{"compound": "Fe3Te", "space_group": "P4/nmm", "method": "r2SCAN+rVV10", "remark": "the magnetic order is undecided", "net magnetic moment μ [μB/atom]": 2.10}
{"compound": "ferroelectric RbH2AsO4", "method": "DFT (r2SCAN)", "calculated Eg [eV]": 4.84}
{"compound": "Na3ZnMnO5", "space_group": "P1", "method": "DFT-PBEsol", "density [g/cm3]": 3.23}
{"compound": "NaMn5O8", "space_group": "Cm", "method": "DFT (r2SCAN)", "density [g/cm3]": 4.57, "formation energy with respect to competing phases [meV per atom]": 42, "E_coh per atom [eV per atom]": 4.90}
{"compound": "Ca2FeNbO6", "space_group": "R3", "system": "element: Li", "method": "r2SCAN+U", "average Li binding energy at interstitial sites [eV per atom]": 1.79, "average Li intercalation voltage [V]": 1.79, "volumetric strain ΔV/V0 due to filling with Li [%]": 3.2, "energy of the Li-filled structure relative to competing phases [meV per atom]": 53, "maximum lattice strain upon complete lithium intercalation [%]": 1.1}
{"compound": "FeTlAs", "space_group": "P-1", "method": "DFT (r2SCAN)", "largest atomic magnetic moment [Bohr magnetons]": 2.91, "magnetisation μ0M [T]": 0.00, "energetic preference for ferromagnetism over the lowest-lying alternative ordering [meV per magnetic atom]": -195}
{"compound": "Li2CrO3", "space_group": "C2/m", "method": "DFT (r2SCAN)", "enthalpy of formation [eV per atom]": -2.26}
{"compound": "tripotassium hexafluorocobaltate", "space_group": "C2/m", "method": "r2SCAN+U", "remark": "the magnetic order is undecided", "largest atomic magnetic moment [Bohr magnetons]": 3.16, "magnetisation μ0M [T]": 0.00, "energetic preference for ferromagnetism over the lowest-lying alternative ordering [meV per magnetic atom]": 0.0}
{"compound": "Th(SeO3)(SeO4)", "space_group": "P21/c", "system": "spin-restricted", "method": "DFT (r2SCAN)", "density [g/cm3]": 5.44, "E_coh per atom [eV per atom]": 4.88}
{"compound": "ordered Sr0.5Ca0.5Cu", "space_group": "Amm2", "method": "DFT (r2SCAN)", "density [g/cm3]": 4.07, "formation energy with respect to competing phases [meV per atom]": 32, "E_coh per atom [eV per atom]": 2.98, "electronic density of states at the Fermi level N(EF) [per eV per atom]": 0.56}
{"compound": "AgI", "space_group": "F-43m", "method": "r2SCAN+D4", "volume per atom [Å3/atom]": 35.0, "observed": "volume = 34.31 Å³/atom (diffraction)"}
{"compound": "MoCoB", "space_group": "Pnma", "method": "r2SCAN+rVV10", "net magnetic moment μ [μB/atom]": 0.00}